DFT results

HSE06 hybrid DFT gives Bi12SnO20 (I23) a calculated least direct gap of 4.04 eV, a density of 9.00 g/cm³ and an energy above competing phases of 23 meV/atom.
HSE06 hybrid DFT predicts that the strontium zinc nitride Sr2ZnN2 (I4/mmm) has a calculated least direct gap of 1.68 eV and a calculated band gap with spin-orbit coupling of 1.65 eV.
HSE06 hybrid DFT gives BaAl(BO3)F2 (P63/m) a calculated least direct gap of 8.52 eV and a calculated band gap with spin-orbit coupling of 8.30 eV. In experiments on BaAl(BO3)F2 (P-62c), the optical gap is 7.52 eV (UV absorption edge).
HSE06 hybrid DFT gives the strontium aluminum oxide Sr3Al2O6 (R-3) a calculated least direct gap of 4.96 eV, a calculated band gap with spin-orbit coupling of 4.93 eV, a density of 4.06 g/cm³ and an energy above competing phases of 28 meV/atom. Experimentally, Sr3Al2O6 (Pa-3) has a band gap of 6.3 eV.
HSE06 hybrid DFT gives the praseodymium oxide Pr2O3 (Ia-3) (remark: 4f levels left out) a calculated least direct gap of 5.09 eV and a calculated band gap with spin-orbit coupling of 5.02 eV. As measured, Pr2O3 (phase not stated) has a band gap of 3.8 eV.
r2SCANh gives the yttrium tungsten nitride YWN2 (P-1) a calculated least direct gap of 0.87 eV, a density of 10.64 g/cm³ and an energy above competing phases of 211 meV/atom.
HSE06 hybrid DFT gives TeSe (P1) a calculated least direct gap of 1.09 eV and a calculated band gap with spin-orbit coupling of 0.86 eV. Experiment gives Se0.5Te0.5 (alloy, P3121) an optical gap of 0.75 eV (approximate, nominal composition, optical absorption).
HSE06 hybrid DFT predicts that the barium indium telluride BaIn4Te7 (Pmn21) has a calculated least direct gap of 1.59 eV and a calculated band gap with spin-orbit coupling of 1.37 eV.
HSE06 hybrid DFT gives HgAu2SnSe3S (Cm) a calculated least direct gap of 1.04 eV and a calculated band gap with spin-orbit coupling of 0.84 eV.
HSE06 hybrid DFT predicts that the silver gallium tin telluride AgGaSnTe4 (I-4) has a calculated least direct gap of 1.45 eV and a calculated band gap with spin-orbit coupling of 0.95 eV.
r2SCANh predicts that Hg2GeSe4 (I-4) has a calculated least direct gap of 1.32 eV, a calculated band gap with spin-orbit coupling of 1.20 eV, a density of 6.92 g/cm³ and an energy above competing phases of -10 meV/atom. Experiment gives it a band gap of 1.17 eV (low-temperature tetragonal) and a density of 7.2 g/cm³ (tetragonal, low-temperature modification, calculated from X-ray cell).
HSE06 hybrid DFT predicts that the indium tin sulfide In2Sn3S7 (P21/m) has a calculated least direct gap of 1.02 eV.
HSE06 hybrid DFT predicts that Bi2AsS2 (P-1) has a calculated least direct gap of 1.29 eV and a calculated band gap with spin-orbit coupling of 0.60 eV.
HSE06 hybrid DFT gives Bi2O2Te (I4/mmm) a calculated least direct gap of 1.71 eV and a density of 9.56 g/cm³.
HSE06 hybrid DFT gives LaAg(CO3)2 (C2/c) a calculated least direct gap of 5.01 eV.
HSE06+D3 gives the silver mercury aluminum telluride AgHg2AlTe4 (Pmn21) a calculated least direct gap of 1.14 eV, a calculated band gap with spin-orbit coupling of 0.89 eV, a density of 6.95 g/cm³ and an energy above competing phases of 7 meV/atom.
HSE06 hybrid DFT predicts that KAg3Mn(CN)6 (P312) has a calculated least direct gap of 3.24 eV.
HSE06 hybrid DFT predicts that Pr3BiO6 (Ia-3) (remark: 4f levels left out) has a calculated least direct gap of 3.52 eV.
r2SCAN meta-GGA predicts that perovskite ThTaN3 has a calculated least direct gap of 0.40 eV.
HSE06 hybrid DFT predicts that the rubidium beryllium bromide RbBeBr3 (C2/m) has a calculated least direct gap of 6.00 eV and a calculated band gap with spin-orbit coupling of 5.88 eV.
HSE06 hybrid DFT gives the barium tantalum oxide BaTa2O6 (Pbam) a calculated least direct gap of 5.09 eV. In the lab, BaTa2O6 (tetragonal, P4/mbm) shows a band gap of 3.8 eV.
HSE06 hybrid DFT predicts that the cesium lithium terbium chloride Cs2LiTbCl6 (Fm-3m) (remark: 4f levels left out) has a calculated least direct gap of 6.37 eV and a calculated band gap with spin-orbit coupling of 6.28 eV.
HSE06 hybrid DFT gives Mg4CdSe5 (Cmc21) a calculated least direct gap of 3.20 eV and a calculated band gap with spin-orbit coupling of 3.07 eV.
HSE06 hybrid DFT predicts that Na2ZnP2O7 (P21/c) has a calculated least direct gap of 6.29 eV.
HSE06 hybrid DFT gives ilmenite-type CuVO3 (R-3) a calculated least direct gap of 1.46 eV.
HSE06 hybrid DFT gives α-PbO2-type GeO2 (Pbcn) a calculated least direct gap of 4.07 eV. Experiment gives GeO2 (rutile, P42/mnm) a band gap of 4.68 eV (10 K, optical absorption).
HSE06 hybrid DFT predicts that ZnBe3Se4 (P-43m) has a calculated least direct gap of 3.55 eV and a calculated band gap with spin-orbit coupling of 3.39 eV.
HSE06 hybrid DFT predicts that Bi2Sn3Te2S4 (R-3m) has a calculated least direct gap of 0.26 eV.
HSE06 hybrid DFT predicts that the rubidium scandium vanadium oxide Rb3ScV2O8 (P-3m1) has a calculated least direct gap of 4.83 eV.
r2SCANh predicts that the magnesium zinc oxide MgZn3O4 (Cm) has a calculated least direct gap of 2.74 eV, a density of 5.03 g/cm³ and an energy above competing phases of 26 meV/atom. Experimentally, Mg0.25Zn0.75O (alloy, wurtzite, P63mc) has a band gap of 3.8 eV (film, 300 K, optical absorption).
HSE06+D3 predicts that Zn5SeS4 (I-4m2) has a calculated least direct gap of 3.14 eV, a calculated band gap with spin-orbit coupling of 3.06 eV, a density of 4.48 g/cm³ and an energy above competing phases of 5 meV/atom.
HSE06 hybrid DFT gives N2S4O2 (P-1) a calculated least direct gap of 3.28 eV.